When a neutral Mo vacancy (V_Mo) (site 2 of 2) in Mo2ZnO4 [P-1] (42-atom supercell) is calculated with HSE06, the DOS near EF (about ±0.4 eV) is 0.125 states/eV per atom. When BeTlCl3 (110) [C2/m] (d_slab = 20.4 Å) is calculated with HSE06, the ionization potential (IP) is 7.68 eV. When a neutral O vacancy (V_O) (site 1 of 3) in α-BaZrP2O8 [C2/m] (relative to the pure elements, supercell of 36 atoms) is calculated with SevenNet-l3i5 (machine-learned potential), the ΔEf is 4.77 eV. When the (10-11) surface of Pt2PdGe4 [R-3m] (10.2 Å film) is calculated with HSE06, the theoretical band-gap energy is 0.00 eV. We ran vdW-DF-cx on a (001)-oriented slab of TiNiCu2 (~10 Å slab cut parallel to the {001} planes of the tetragonal parent structure) and found that its theoretical band-gap energy is 0.00 eV. We ran HSE06 on a W dopant on a Si site (W_Si) (site 1 of 5) in SiC [P3m1] (site fraction 1/20) and found that its theoretical largest energy gap near the Fermi level is 1.156 eV, its theoretical occupied-unoccupied gap is 0.140 eV, its net μ_spin per cell is 1.999 μB and its highest spin magnetic moment among all atomic sites is 1.382 μB. In the lab, undoped SiC (6H, P63mc) shows a band gap of 2.9 eV. When the (001) surface of FeCo4Ni7 [P-1] (6.0 Å film) is calculated with r2SCAN+rVV10, the DOS near EF (about ±0.2 eV) is 0.888 states/eV per atom, the DOS spin polarization near EF is -67.56 % and the highest spin magnetic moment among all atomic sites is 3.094 μB. We ran PBEsol on Ta2W2Mo [R-3m] and found that its frequency of the lowest Γ-point optical mode (negative values denote imaginary frequencies) is 153.7 1/cm. We ran PBEsol on Heusler ZrCo2Al and found that its DOS near EF (about ±0.4 eV) is 0.590 states/eV per atom, its DOS spin polarization near EF is 33.70 % and its highest spin magnetic moment among all atomic sites is 0.574 μB. We ran r2SCAN on VSn2 [P6_222] and found that its cell volume per atom is 19.7 A^3/atom. Experimentally, VSn2 (Fddd) has a volume of 20.24 Å³/atom (diffraction). We ran PBEsol on a neutral Pt-on-Ni antisite defect (Pt_Ni) in Sr2PtNiO6 [R-3] (relative to the pure elements, supercell of 40 atoms) and found that its ΔEf is 0.55 eV. We ran PBEsol on VCo3 [R-3m] and found that its DOS near EF (about ±0.4 eV) is 1.043 states/eV per atom. We ran HSE06 on a Fe dopant on a Bi site (Fe_Bi) (site 4 of 4) in Bi8Te3 [C2/m] (site fraction 1/24) (remark: doubtful: the moment doesn't fit the electron count, so bands are partly filled on this k-mesh) and found that its theoretical occupied-unoccupied gap is 0.000 eV, its net μ_spin per cell is 3.5 μB and its highest spin magnetic moment among all atomic sites is 3.416 μB. We ran HSE06 on Sc on a lattice site (Sc_Mo) in bcc Mo (site fraction 1/32) (remark: doubtful: it includes the strain energy of another functional's geometry) and found that its substitution energy E_sub is 0.00 eV. We ran PBEsol on Pd5Ag [C2/m] and found that its cell volume per atom is 14.9 A^3/atom. When UBC (100) [Cmcm] (d_slab = 3.6 Å) is calculated with HSE06 (remark: doubtful: it includes the strain energy of another functional's geometry), the surface energy γ is 2.62 J m⁻². We ran LDA on a S dopant on an O site (S_O) in Ba3Ta4O12 [Im-3m] (8.33% S-doped) and found that its DOS near EF (about ±0.4 eV) is 0.202 states/eV per atom. We ran PBEsol on the (110) surface of Y5P4S [I4/m] (12.5 Å film) and found that its work function φ is 3.51 eV. We ran HSE06 on the (110) surface of TiTaMoAl [P4mm] (11.5 Å film) and found that its work function φ is 4.90 eV. We ran TASK on a nanosheet of NiCl2 [P6_3mc] (2-layer) and found that its electron affinity is 5.05 eV. We ran HSE06 on CoCu2Al4 (010) [Cm] (d_slab = 5.5 Å) and found that its DOS near EF (about ±0.2 eV) is 0.265 states/eV per atom, its DOS spin polarization near EF is 8.87 % and its highest spin magnetic moment among all atomic sites is 1.732 μB. We ran PBEsol+D3(BJ) on LiCl (10-10) [P6_3/mmc] (d_slab = 12.3 Å) and found that its ionization potential (IP) is 7.55 eV. We ran PET-MAD-S 1.6 (machine-learned potential) on Hf3ZrGaSi [C2] and found that its formation energy per atom is -0.64 eV atom⁻¹. We ran PET-OMat-S (machine-learned potential) on Hf2PtSi2 (100) [P4/mbm] (d_slab = 6.3 Å) and found that its surface energy γ is 1.84 J m⁻².